DFT results

With r2SCAN+rVV10, we obtain for Cu4AuPO4 (P1) a volume per atom of 12 Å^3/atom.
With r2SCAN meta-GGA, we obtain for Y3InN4 (Pm-3m) a volume per atom of 14 Å^3/atom.
With r2SCAN meta-GGA, we obtain for TmSc3O6 (F-43m) a volume per atom of 13 Å^3/atom.
With PET-MAD, harmonic, on a structure that the potential relaxed and DFT didn't, we obtain for InAsSe3 (Pnma) a frequency of the softest zone-centre optic mode with a machine-learning interatomic potential (negative when imaginary) of 12 cm⁻¹, a MLIP highest zone-center phonon frequency without the non-analytical correction of 261 cm⁻¹, a lowest cell-doubling zone-boundary phonon frequency (MLIP, imaginary modes shown as negative) of 10 cm⁻¹ and a maximum phonon frequency (machine-learning potential) of 261 cm⁻¹.
Calculations on SiOF2 (Ama2) with diffusion Monte Carlo on cohesion (with LDA's fixed nodes) yield a DMC atomization energy per atom of 5.65 eV per atom.
With r2SCAN+rVV10, we obtain for Pt2F7 (C2/c) an E_f of -1.4 eV per atom.
Calculations on Cu2Zn2MnSnO6 (Pm) (start: HSE06) with spin-polarised G₀W₀@HSE06 yield a height of the lowest empty d state above the conduction band bottom from one-shot GW on top of HSE06 of 3.85 eV.
In the lab, Tm2S3 (R-3c) shows a volume of 24.11 Å³/atom (diffraction). With r2SCAN meta-GGA, we obtain for Tm2S3 (C2/m) a volume per atom of 24 Å^3/atom.
Calculations on Au2(O2)F6 (C2) with r2SCAN+rVV10 (remark: the magnetic order is undecided) yield a maximum local magnetic moment of 0.58 Bohr magnetons, a saturation magnetisation μ_0M_s of 0.00 T and a lowest energy among non-FM spin configurations, referenced to FM of -4 meV per magnetic atom.
Calculations on HgZnSe2 (I-42d) with r2SCAN meta-GGA yield a bulk elastic modulus of 57 GPa.
With vdW-DF3-opt2, we obtain for BiB4N4 (R-3m) a volume per atom of 13 Å^3/atom.
With r2SCAN meta-GGA, we obtain for Cr2Co3H6 (C2/m) a volume per atom of 7 Å^3/atom.
Calculations on Sr2YAlO5 (Pbcm) with r2SCAN meta-GGA yield a net spin moment of 0.0 Bohr magnetons per atom.
With r2SCAN meta-GGA, we obtain for RuB3 (P21/m) an E_f of -0.1 eV per atom.
Calculations on La2VN3 (Immm) with r2SCAN meta-GGA yield an E_f of -1.4 eV per atom.
With r2SCAN+U+rVV10, we obtain for BiNi3O6 (Pbcm) (remark: the magnetic order is undecided) a maximum local magnetic moment of 1.35 Bohr magnetons, a saturation magnetisation μ_0M_s of 0.34 T, a magnitude of the spin polarization at the Fermi level of 90 % and a lowest energy among non-FM spin configurations, referenced to FM of 0.0 meV per magnetic atom.
With r2SCAN meta-GGA, we obtain for the ZrTi3CrMn3Fe4 (100) surface (Pm) a surface energy of 2.3 J/m2.
Measurements on YBO3 (Cmcm) find a volume of 10.89 Å³/atom (diffraction). With r2SCAN+rVV10, we obtain for YBO3 (R-3c) a volume per atom of 12 Å^3/atom.
With HSE06 hybrid DFT, we obtain for MgZrN2 (I41/amd) a calculated direct gap E_g^dir of 1.60 eV.
Calculations on Zn2MoSiN4 (Pm) with r2SCAN meta-GGA yield an E_f of -0.6 eV per atom.
Calculations on MoF4 (R-3) with r2SCAN+U+rVV10 yield a volume per atom of 16 Å^3/atom.
Calculations on Fe2SiO3Se (I4/mmm) with r2SCAN+rVV10 yield a D_calc of 3.81 g/cm³, a formation energy ΔE_cp relative to the most competing phases of 120 meV/atom and a cohesion energy of 5.42 eV per atom.
With r2SCAN meta-GGA, we obtain for Mo6Fe5BeB6 (Pmn21) an E_f of -0.3 eV per atom.
Calculations on the Li4Pm2TlAl (10-14) surface (R-3m) with r2SCAN meta-GGA yield a surface energy of 0.9 J/m2.